Simulation summary

formula & symmetry & case & measured & functional & remark & result \\
\hline
ScBiFe2O6 & R3 & FM spin arrangement & - & WC & - & average DOS within approximately ±0.2 eV of the Fermi level 0.478 states/eV per atom; spin polarisation in the vicinity of the Fermi level -99.46 %; largest on-site spin moment 3.277 μB \\
Fe4PtPdNi2 & Pmm2 & -4.5% biaxial strain parallel to (100) & - & PET-OMat-S (machine-learned potential) & - & mean atomic volume 11.5 Å³ per atom \\
HfZrSi2O8 & C222 & - & - & DFT-PBE & - & lowest ω_opt(Γ) (< 0 if imaginary) 92.53 cm^-1 \\
Au & Fm-3m & at 4 GPa & Au (Fm-3m) at ambient pressure: volume = 16.96 Å³/atom (diffraction) & EAM (force field) & - & mean atomic volume 16.6 Å³ per atom \\
Ba2AsVO6 & P4/mmm & keeping the Ba2SbVO6 lattice & - & DFT-PBE & - & average DOS within approximately ±0.2 eV of the Fermi level 0.154 states/eV per atom; spin polarisation in the vicinity of the Fermi level 6.73 %; largest on-site spin moment 0.094 μB \\
SbGa4AlN6 & P3m1 & keeping the YGa4AlN6 lattice & - & DFT-PBE & doubtful & average DOS within approximately ±0.4 eV of the Fermi level 0.192 states/eV per atom \\
InAl2P3 & P3m1 & keeping the InAl2As3 lattice & - & PET-MAD-S 1.6 (machine-learned potential) & - & bulk modulus B0 50 GPa \\
Ga2PAs & P3m1 & on the lattice of Al2PAs & - & DFT-PBEsol & - & elastic stiffness c33 164.7 GPa; elastic stiffness c44 38.10 GPa; νH 0.234; longitudinal wave speed cL in a polycrystal 5.338 km s⁻¹; polycrystalline shear wave velocity 3.146 km s⁻¹; Debye temperature derived from elastic moduli 372.6 K \\
InB3P4 & P-43m & - & - & PET-MAD-S 1.6 (machine-learned potential) & - & lowest ω_opt(Γ) (< 0 if imaginary) 142.8 cm^-1 \\
RuNi & R-3m & - & - & optB88-vdW & - & mean atomic volume 12.5 Å³ per atom \\
Hf2ZrSnSe8 & R3m & - & - & DFT-PBE & - & mean atomic volume 24.9 Å³ per atom \\
TaWMoN3 & R3 & +1.5% biaxial strain in the (0001) plane & - & PET-MAD-S 1.6 (machine-learned potential) & - & lowest ω_opt(Γ) (< 0 if imaginary) 150.3 cm^-1 \\
MgGeN2 & R3m & +1.5% biaxial strain in the (0001) plane & - & MACE-MPA-0 (machine-learned potential) & - & strain energy per atom 5.040 meV per atom; ⟨σ∥⟩ (tension positive) 4.192 GPa \\
In4GaAl2P7 & R3m & - & - & SevenNet-0+D3(BJ) (machine-learned potential) & - & elastic stiffness c44 22.54 GPa \\
BiIn3O6 & R3 & +2.4% biaxial strain parallel to (11-20) & - & HSE06@PBE & - & calculated electronic band gap 2.63 eV \\
Cd2ZnS3 & I-4m2 & - & - & DFT-PBEsol & - & mean atomic volume 22.8 Å³ per atom \\
CdZnTe2 & P3m1 & P = 6 GPa & - & HSE06@PBE & - & calculated electronic band gap 1.91 eV \\
In4HfZrSi2O14 & Cm & - & - & DFT (LDA) & - & mean atomic volume 13.1 Å³ per atom \\
ZrNbN2 & P-6m2 & -0.5% biaxial strain parallel to (0001) & - & DFT-PBEsol & - & lowest ω_opt(Γ) (< 0 if imaginary) 166.4 cm^-1 \\
GaAl2P3 & Imm2 & - & - & DFT-PBEsol & - & volumetric mass density 2.945 g/cm^3; nearest-neighbor distance averaged over all atoms 2.362 Å; a-axis lattice constant 3.864 Å; b-axis lattice constant 11.59 Å; unit cell dimension c 5.457 Å; avg. NN distance at the P site (4 neighbors) 2.365 Å \\
Cu2SnGeO6 & R3 & - & - & SevenNet-0 (machine-learned potential) & - & elastic stiffness c11 233.8 GPa; elastic stiffness c12 150.4 GPa; elastic stiffness c13 64.85 GPa; elastic stiffness c33 122.1 GPa; elastic stiffness c44 -17.95 GPa \\
V9Tc4P & P6_3/mmc & - & - & DFT-PBE & - & mean atomic volume 14.3 Å³ per atom \\
simple cubic tin & - & - & - & GFN1-xTB (tight binding) & - & elastic stiffness c11 268.9 GPa; elastic stiffness c12 0.56 GPa; elastic stiffness c44 -5.10 GPa \\
YLuO3 & P3m1 & -1% biaxial strain parallel to (11-20) & - & DFT-PBE & - & mean atomic volume 13.1 Å³ per atom \\
CuAl3 & P4/mmm & - & - & DFT-PBEsol & without LO-TO splitting & highest phonon wavenumber at q = 0 (without LO–TO splitting) 292 cm^-1 \\
ZrSiN2O & Cc & - & - & DFT-r2SCAN & - & formation energy -2.04 eV/atom \\
GaAl2Sb3 & P3m1 & - & - & DFT-PBE & - & calculated electronic band gap 0.37 eV \\
ZrMoC2 & R-3m & P = 9 GPa & - & DFT-PBE & - & mean atomic volume 11.2 Å³ per atom \\
Nb3CoNi4Si4 & Pm & - & - & PET-OMat-S (machine-learned potential) & - & mean atomic volume 13.1 Å³ per atom \\
ZnSeO4 & Pnma & on the lattice of ZnSO4 & - & DFT-PBE & - & calculated minimum vertical band gap 2.287 eV \\
BaPbSn2O6 & Amm2 & +0.5% biaxial strain in the (001) plane & - & DFT-PBEsol & without LO-TO splitting & highest phonon wavenumber at q = 0 (without LO–TO splitting) 674 cm^-1 \\
Ag9InSnSb & P4mm & - & - & DFT-PBE & - & average DOS within approximately ±0.4 eV of the Fermi level 0.313 states/eV per atom \\